Simulation summary

At the r²SCANh level, K2CdSnI6 [R3] shows a calculated VBM–CBM gap of 2.0 eV. At the GGA-PBEsol level, Ir8Ge [#139] shows an electronic DOS in a window of about ±0.2 eV centered on the Fermi energy of 1.179 states/eV per atom. When unstrained MnSn2 (I4/mcm) is measured, the volume is 19.94 Å³/atom (157 K, diffraction). According to r²SCAN, MnSn2 [#140] (+1.2% equibiaxial strain in (110)) has a mean atomic volume of 22 Å3/atom. According to BLYP, Sr2SnSb2 [#71] (keeping the Sr2SnBi2 lattice) has an electronic DOS in a window of about ±0.2 eV centered on the Fermi energy of 0.409 states/eV per atom. At the optPBE-vdW level, BaNiBi2 [Cmcm] (remark: doubtful: it includes the strain energy of another functional's geometry) shows a formation enthalpy of -0.5 eV atom⁻¹. At the LDA level, Ba3ZrTi2O9 [Pmm2] (+3% biaxial strain in the (010) plane) shows an average electron effective mass of 0.74 m₀. At the LDA level, Ca4CuO5 [I4/m] shows a net magnetic moment μ of 0.0 μB per atom. At the rev-vdW-DF2 level, AuAlSe2 [#166] (remark: without LO-TO splitting) shows a highest-frequency Γ mode without LO–TO splitting of 367 cm⁻¹.